Calculated properties

Formula; Symmetry; Case; Method; Remark; Calculated smallest direct gap [eV]; experiment
SnHfO4; R-3m; at 5 gigapascals; HSE06@PBE; -; 4.600; -
SiO2 (silicon(IV) oxide); P6_222; uniaxially strained by +0.75% along [1-100]; r²SCAN; -; 6.495; unstrained SiO2 (P42/mnm): optical gap = 8.75 eV (single crystal, 290 K, optical absorption threshold)
ordered W0.25Mo0.75Te2; Pmm2; uniaxially strained by +2% along [100]; DFT-LDA; -; 0.859; -
ordered Mo0.5W0.5S2; -; nanosheet; rSCAN; -; 1.914; -
ZrSe2; P42/nmc; -; GGA-PBEsol; -; 0.444; ZrSe2 (P-3m1): smallest direct gap = 1.61 eV
PbZnS2; P-6m2; -; HSE; -; 0.997; -
SnHf3O8; P4/mmm; -; r²SCAN; -; 2.389; -
Ge2SiN4; Cc; +3.6% [100]/[010] shear strain; HSE06@PBE; -; 3.757; -
BiSbSe2Te; R3m; -; vdW-DF-cx; -; 0.324; BiSbSe2Te (tetradymite solid solution, R-3m): band gap = 0.3 eV (77 K, scanning tunneling spectroscopy)
moissanite-6H (carborundum); -; initial space group P63mc, form 2; GFN1-xTB (tight binding); -; 2.961; SiC (cubic, F-43m): smallest direct gap = 6.0 eV (300 K)
GeSi5; P3m1; uniaxially strained by -2% along [0001]; HSE06@PBE; -; 1.491; -
GeSn5N8; Pm; -; HSE03; -; 1.089; -
defect chalcopyrite cadmium selenogallate; -; -; PBE+D3; -; 1.459; smallest direct gap = 2.32 eV (thiogallate, 300 K, allowed transition, optical)
Sn3HfS7Se; Pm; uniaxially strained by +2% along [100]; B3LYP; doubtful: the step to a band edge, which was taken from another method's bands, may not hold here; 1.560; -
BaI2 (barium diiodide); Fm-3m; -; GGA-PBE; -; 3.594; -
AuLa4LiO8; Cmmm; -; GGA-PBE; -; 1.775; -